{"compound": "ScSbGa2YN5", "space_group": "#44", "method": "r²SCAN+SOC", "remark": "doubtful: it includes the strain energy of another functional's geometry", "ΔHf [eV per atom]": -0.62}
{"compound": "ordered ZnS0.5Se0.5", "space_group": "#160", "method": "r²SCAN", "remark": "doubtful: it includes the strain energy of another functional's geometry", "ΔHf [eV per atom]": -0.90}
{"compound": "antimony triselenide (Sb2Se3)", "space_group": "#62", "lab value": "formation enthalpy = -0.265 eV per atom (at 298.15 K, by direct synthesis calorimetry)", "method": "LDA", "ΔHf [eV per atom]": -0.21}
{"compound": "ZrPt2Se3Te3", "space_group": "Cm", "system": "sheet, 1 layer", "method": "PET-OMat-S (machine-learned potential)", "remark": "doubtful: it includes the strain energy of another functional's geometry", "ΔHf [eV per atom]": -0.60}
{"compound": "alpha-titanium nitride iodide", "system": "ultrathin sheet, 1 layer thick", "method": "LDA", "ΔHf [eV per atom]": -1.61}
{"compound": "Hf4Ni4SiGe3", "space_group": "P-43m", "method": "GGA-PBE", "ΔHf [eV per atom]": -0.76}
{"compound": "Sr2SnRuO6", "space_group": "#87", "method": "GGA-PBE", "remark": "not the ground state", "ΔHf [eV per atom]": -1.96}
{"compound": "ordered GaTe0.5Se0.5", "space_group": "#8", "system": "ultrathin sheet, 1 layer thick", "method": "r²SCAN", "remark": "doubtful: it includes the strain energy of another functional's geometry", "ΔHf [eV per atom]": -0.54}
{"compound": "HfZrNbN3", "space_group": "#44", "method": "r²SCAN", "ΔHf [eV per atom]": -1.67}
{"compound": "ordered Al0.75Ga0.25P0.75As0.25", "space_group": "#38", "method": "GGA-PBE", "ΔHf [eV per atom]": -0.54}
{"compound": "ordered MgI1.25Br0.75", "space_group": "#8", "method": "PET-OMAD-S+D3(BJ) (machine-learned potential)", "ΔHf [eV per atom]": -1.54}
{"compound": "GaAlO3", "space_group": "#148", "method": "GGA-PBE", "ΔHf [eV per atom]": -2.41}
{"compound": "ordered Cd0.75Zn0.25S0.5Te0.5", "space_group": "#35", "method": "GGA-PBEsol", "ΔHf [eV per atom]": -0.49}
{"compound": "PdSn4", "space_group": "#68", "lab value": "formation enthalpy = -135 kJ/mol", "method": "GGA-PBEsol", "remark": "doubtful: it includes the strain energy of another functional's geometry", "ΔHf [eV per atom]": -0.27}
{"compound": "La3AgGeS7", "space_group": "P63", "method": "SCAN", "ΔHf [eV per atom]": -1.78}
{"compound": "MoSeTe", "space_group": "Cm", "system": "sheet, 1 layer", "method": "vdW-DF-C09", "remark": "doubtful: it includes the strain energy of another functional's geometry", "ΔHf [eV per atom]": -0.31}
{"compound": "hafnium tetrachloride (HfCl4)", "space_group": "#13", "lab value": "formation enthalpy = -991.9 kJ/mol (298 K)", "method": "LDA", "remark": "doubtful: it includes the strain energy of another functional's geometry", "ΔHf [eV per atom]": -2.04}
{"compound": "GaB5As6", "space_group": "Cm", "method": "r²SCAN+D3(BJ)-ATM", "remark": "doubtful: it includes the strain energy of another functional's geometry", "ΔHf [eV per atom]": -0.04}
{"compound": "ordered HfS0.5Se0.5Te", "space_group": "#6", "method": "rev-vdW-DF2", "remark": "doubtful: it includes the strain energy of another functional's geometry", "ΔHf [eV per atom]": -1.19}
{"compound": "ordered Ge0.5Si0.5P", "space_group": "#8", "system": "ultrathin sheet, 1 layer thick", "method": "PBE+D3(BJ)", "ΔHf [eV per atom]": 0.02}
{"compound": "CoNiSi4", "space_group": "P4/mmm", "method": "LDA", "remark": "doubtful: it includes the strain energy of another functional's geometry", "ΔHf [eV per atom]": -0.47}
{"compound": "ordered Hf0.5Ti0.5Si", "space_group": "#26", "method": "GGA-PBE", "remark": "doubtful: it includes the strain energy of another functional's geometry", "ΔHf [eV per atom]": -0.77}
{"compound": "chalcopyrite BeSiAs2", "space_group": "I-42d", "method": "WC", "remark": "doubtful: it includes the strain energy of another functional's geometry", "ΔHf [eV per atom]": -0.21}
{"compound": "vacancy-ordered double perovskite cesium hexachlorotungstate(IV)", "lab value": "formation enthalpy = -1446 kJ/mol (298 K, combustion calorimetry)", "method": "GGA-PBE", "ΔHf [eV per atom]": -1.40}
{"compound": "CsRbPdBrCl5", "space_group": "#44", "method": "r²SCAN", "ΔHf [eV per atom]": -1.40}
{"compound": "NbW2S6", "space_group": "#8", "method": "r²SCAN+D3(BJ)", "ΔHf [eV per atom]": -1.09}
{"compound": "PbSnSe2Te", "space_group": "#160", "method": "SevenNet-l3i5 (machine-learned potential)", "remark": "doubtful: it includes the strain energy of another functional's geometry", "ΔHf [eV per atom]": -0.31}
{"compound": "ordered Sc1.5Al0.5BN3", "space_group": "#8", "method": "GGA-PBEsol", "ΔHf [eV per atom]": -1.22}
{"compound": "Sn2SiC", "space_group": "#160", "method": "PET-OMat-S (machine-learned potential)", "ΔHf [eV per atom]": 0.55}
{"compound": "tetragonal iron(II) telluride", "system": "ultrathin sheet, 1 layer thick", "method": "rev-vdW-DF2", "ΔHf [eV per atom]": 0.05}
{"compound": "SbNbSe4", "space_group": "P2/m", "system": "sheet, 1 layer", "method": "GGA-PBE", "remark": "doubtful: it includes the strain energy of another functional's geometry", "ΔHf [eV per atom]": -0.49}
{"compound": "Bi3SbS2Te2Se2", "space_group": "#8", "method": "optB88-vdW", "remark": "doubtful: it includes the strain energy of another functional's geometry", "ΔHf [eV per atom]": -0.35}